optB88-vdW predicts that BrNbP in P-6m2, #187 has a N(E) within ~0.4 eV of EF of 0.693 states/eV per atom. GFN1-xTB (tight binding) gives Si8CGe7 in C2 a minimum optical phonon frequency ω_min at the Γ point (imaginary modes negative) of 83.00 cm-1. r2SCAN predicts that tetragonal F2Zn ([001]–[100] shear strain: +2.25%) has a low-frequency dielectric constant of 8. mBJ predicts that Ge5HfN8 in Pm, #6 (remark: doubtful) has a hole effective mass mh* harmonically averaged over directions of 1.711 m_0. PBEsol gives Zr2TiGeO8 in Cm (remark: doubtful) a hole effective mass mh* harmonically averaged over directions of 4.375 m_0. GW (G0W0@PBE) predicts that GaY3N4 in P-43m has a calculated band gap Eg of 1.1 eV. PBE predicts that FeMnPt2 in Pmmm, #47 (remark: not the ground state) has a N(E) within ~0.2 eV of EF of 0.925 states/eV per atom, a mean magnitude of the group velocity on the Fermi surface of 3.448 10⁵ m/s, an electron spin polarization in an energy window around EF of -20.72 % and a highest spin moment of any atom of 3.476 μB. HSE06@PBE predicts that AsO6Pb2Ta in Amm2, #38 has a calculated band gap Eg of 1.5 eV. SevenNet-0 (machine-learned potential) gives O6PbSr2Zr in Fm-3m, #225 (external pressure of 2.5 GPa) a mean atomic volume of 15 Å³/atom. r2SCAN predicts that Co6IrNi in P-6m2, #187 has a mean atomic volume of 11 Å³/atom. optB88-vdW gives Pt4S3Se5 in P3m1, #156 (P3m1-type order, 38% pairs of dissimilar atoms) (remark: doubtful: it includes the strain energy of another functional's geometry) an E_rel (reference: P3m1 ordering, 25% unlike pairs) of 1.014 meV atom⁻¹. PBE+D3(BJ) gives NbS8TiW2 in P3m1, #156 (ε_biax = -2% in the (0001) plane) a calculated band gap Eg of 0.0 eV. PBE gives MnSe2Zn in R3m, #160 (remark: not the ground state) a heat of formation of -0.5 eV per atom. PET-OMat-S+D3(BJ) (machine-learned potential) predicts that HfS3Se5Sn3 in Pm, #6 has a bulk modulus of 34 GPa. PET-MAD-S 1.6 (machine-learned potential) gives Cs2PNO6 in Pm (-1% biaxial strain in the (100) plane) (remark: doubtful: it relaxed to a cell whose proportions differ from the given one's by over 8%) a ΔE vs. the undeformed cell of 0.127 meV atom⁻¹ and a mean in-plane stress σ∥ (positive = tensile) of -0.102 GPa. LDA gives Ba2O6TiZr in P4/mmm, #123 a calculated minimum direct energy gap of 2.194 eV. PBE gives GaIn2S3 in Immm, #71 (ε_biax = +0.75% in the (001) plane) a distance from sulfur to the furthest atom in its first coordination sphere of 2.883 Å and a strain component in the direction normal to (001) of -0.611 %. PET-OMAD-S+D3(BJ) (machine-learned potential) predicts that CdMgSe4Zn2 in Pm, #6 has a modulus of rigidity (Hill average) of 19.22 GPa, an E_VRH of 51.96 GPa, a Poisson's ratio νH in the Hill approximation of 0.352, a longitudinal wave velocity of the polycrystalline aggregate of 4.072 km s⁻¹, a polycrystalline shear wave velocity of 1.947 km s⁻¹ and a θD from elastic constants of 226.4 K. PBE predicts that CdHfRb2Se4 in P-6m2, #187 (ε_biax = +1.5% in the (0001) plane) has a lattice constant a of 4.794 Å, a unit-cell parameter c of 14.67 Å, a density of 4.422 g/cm^3, a mean nearest-neighbour distance of 2.795 Å, a shortest center-to-vertex distance in the Se coordination polyhedron of 2.525 Å and a distance from selenium to the furthest atom in its first coordination sphere of 2.768 Å. PBE predicts that ZrO2 in P42/nmc (+1.5% biaxial strain in the (110) plane) has a minimum optical phonon frequency ω_min at the Γ point (imaginary modes negative) of 45.20 cm-1, a relative permittivity εr (electronic contribution, averaged over directions) of 5.453 and a directionally averaged long-wavelength refractive index of 2.335. Measurements on ZrO2 (tetragonal, P42/nmc) find a refractive index of 2.05 (film, visible region, approximate). Measurements on unstrained ZrO2 (tetragonal, P42/nmc) find an electronic permittivity of 4.9 (orientation average). optB86b-vdW gives Cr3Si-type CoV3 (in the unit cell of V3Rh) (remark: doubtful) a N(E) within ~0.2 eV of EF of 0.887 states/eV per atom. PBE predicts that MgZnO2 in P3m1 (-1.5% uniaxial strain along [1-100]) (remark: without LO-TO splitting) has a highest phonon wavenumber at q = 0 (without LO–TO splitting) of 520 cm-1. WC predicts that CNTiW in R3m, #160 has a mean atomic volume of 10 Å³/atom. PBEsol gives Sn4Se5S3 in Cm (+2% biaxial strain in the (010) plane, other dimensions held) a ΔE vs. the undeformed cell of 5.174 meV atom⁻¹ and a mean in-plane stress σ∥ (positive = tensile) of 1.628 GPa. PET-OMAD-S (machine-learned potential) predicts that HfNb2Si3 in Cmmm, #65 has a heat of formation of -0.4 eV per atom. PBE gives Al3PAs2 in Imm2 (+1% uniaxial strain along [100]) a lattice constant a of 4.041 Å, a cell parameter along the b axis of 11.99 Å, a unit-cell parameter c of 5.624 Å, a density of 3.189 g/cm^3, a mean nearest-neighbour distance of 2.423 Å and a shortest center-to-vertex distance in the As coordination polyhedron of 2.478 Å. r2SCAN predicts that LaSSbZn in P4/nmm, #129 has a mean atomic volume of 26 Å³/atom. r2SCAN gives InN2Sc in P3m1, #156 an effective mass of electrons of 0.22 m_0. rev-vdW-DF2 predicts that ClF6K2Pb in Fm-3m, #225 has a mean atomic volume of 22 Å³/atom. MACE-MPA-0+D3(BJ) (machine-learned potential) predicts that Ba2O6PbZr in Fm-3m, #225 has a mean atomic volume of 16 Å³/atom. CHGNet 0.3.0 (machine-learned potential) gives FeHS2 in Cmcm, #63 (external pressure of 12 GPa) (remark: doubtful: it relaxed to a cell whose proportions differ from the given one's by over 8%) a mean atomic volume of 12 Å³/atom. PBEsol predicts that B1 FLi (external pressure of 6 GPa) has a lattice constant a of 3.912 Å, a density of 2.877 g/cm^3, a mean nearest-neighbour distance of 1.956 Å and a d_min(Li–any atom) of 1.956 Å. As measured, FLi (Fm-3m) at ambient pressure has a = 4.02 Å (X-ray diffraction). As measured, FLi (cubic, Fm-3m) at ambient pressure has a density of 2.63 g/cm³.